Computed values

* zinc-blende cadmium sulfide (space group F-43m): r²SCAN+D4 (remark: without LO-TO splitting) highest zone-center phonon frequency 233 cm-1; vs measured: CdS (F-43m): highest zone-centre phonon = 246 cm⁻¹ (film, 4.1 nm, 100 K, in situ resonant Raman)